DFT results

trigonal Ti2Rh3Cu(10-10) (P-3m1, trigonal) (7.4 Å film) was studied in SOGGA (remark: doubtful: it includes the strain energy of another functional's geometry), where its surface formation energy equals 2.67 J/m^2.

hexagonal YSc2Al6(10-10) (P6/mmm, hexagonal) (20.1 Å film) was studied in r2SCAN+SOC, where its average DOS within approximately ±0.2 eV of the Fermi level equals 0.431 states/eV per atom.

Within DFT (LDA), tetragonal TaNiGa(110) (I4mm, tetragonal) (12.1 Å film) is found to have a calculated VBM–CBM gap of 0.00 eV.

In the lab, CeNbO4 (monoclinic fergusonite, C2/c) shows a band gap of 3.25 eV (powder, 300 K, diffuse reflectance). scheelite CeNbO4 was studied in TASK, where its calculated VBM–CBM gap equals 0.18 eV.

Within PBEsol+D3(BJ), the (010) surface of SrHOI (Pnma) (8.4 Å film) is found to have a calculated VBM–CBM gap of 4.05 eV.

Within HISS, tetragonal SrRh2As2(101) (I4/mmm, tetragonal) (11.4 Å film) (remark: doubtful: it includes the strain energy of another functional's geometry) is found to have a surface formation energy of 0.77 J/m^2.

Within DFT-PBEsol, rhombohedral BaNiF6(11-20) (R-3m, rhombohedral) (7.3 Å film) is found to have an electron affinity χ of 7.02 eV.

CsBiSTe (R3m) was studied in DFT-PBEsol, where its average volume per atom equals 34.3 Å³/atom.

The (11-20) surface of Hf4C3 (R-3m) (6.5 Å film) was studied in DFT-r2SCAN, where its average DOS within approximately ±0.2 eV of the Fermi level equals 0.473 states/eV per atom.

Within DFT-r2SCAN, gallium substituting for silicon (Ga_Si) in tetragonal CdSiSb2 (I-42d, tetragonal) (1 in 8) is found to have a unit-cell parameter a of 6.374 Å, a lattice constant c of 12.00 Å, an average distance from the impurity site to the 4 nearest atoms of 2.643 Å and an atomic volume change ΔΩ/Ω_0 of 0.342 %.

Within DFT-r2SCAN, chromium substituting for iron (Cr_Fe) in hexagonal FePd3 (P63/mmc, hexagonal) (1 in 6) is found to have a substitution energy of 0.26 eV.

Within DFT-HSE06, vanadium substituting for germanium in CaGeO3 perovskite (Pnma, orthorhombic) (1 in 8) is found to have a substitution energy of -3.04 eV.